MS2 run on sodium lithium hydride NaLi2H3 (P-3m1, no. 164), (10-10) face, 13.1 Å film finished: calculated Eg (direct) = 3.410 eV
HSE06@PBE run on tin fluoride SnF4 (I4/mmm, no. 139), 2D slab, 3 layers finished: calculated Eg (direct) = 6.047 eV
HSE06 hybrid DFT run on sphalerite-type ZnTe finished: calculated Eg (direct) = 2.499 eV [experiment: band gap 2.26 eV]
r2SCAN meta-GGA run on half-Heusler YAuSn (remark: doubtful: the gap is so narrow that the bands may be crossed or inverted) finished: calculated Eg (direct) = 1.074 eV
HSE03 run on zinc-blende AlP(110) surface (F-43m, no. 216), 5.8 Å film finished: calculated Eg (direct) = 1.073 eV [experiment: bulk AlP (F-43m): smallest direct gap 3.6 eV (298 K)]
DFT (PBE) run on As2 O1 Sr4 (I4/mmm, no. 139) finished: calculated Eg (direct) = 1.258 eV
DFT (PBEsol) run on lithium silver chloride Li2AgCl3 (Immm, no. 71), (010) face, 13.1 Å film finished: calculated Eg (direct) = 2.852 eV
RPBE run on ordered PbSe0.5Te0.5 (R-3m, no. 166) finished: calculated Eg (direct) = 0.716 eV [experiment: PbSe0.5Te0.5 (alloy, Fm-3m): band gap 0.3 eV (300 K, optical gap)]